BaLaAuTe3 (space group Cmcm), Mn atom occupying an Au lattice site, 1 in 6 / DFT-HSE06 (remark: doubtful: the moment doesn't fit the electron count, so bands are partly filled on this k-mesh) / computed widest gap near the Fermi level: 1.293 eV / computed gap between filled and empty levels: 0.000 eV / net spin moment of the cell: 5 μB / largest spin moment on one atom: 4.517 μB
BaAlSnH (space group P3m1), (11-20) surface, 6.9 Å film / vdW-DF-cx (remark: doubtful: the gap is so narrow that the bands may be crossed or inverted) / computed band gap: 0.06 eV
SrZnO2 (space group P3121) / MACE-MPA-0+D3(BJ) (machine-learned potential) / volume: 15.4 Å³/atom [measured: SrZnO2 (Pnma): volume 13.90 Å³/atom (diffraction)]
Zr5SeS3 (space group Cm) / MACE-MPA-0 (machine-learned potential) / transverse speed of sound in a polycrystal: 2.479 km/s / elastic Debye temperature: 299.7 K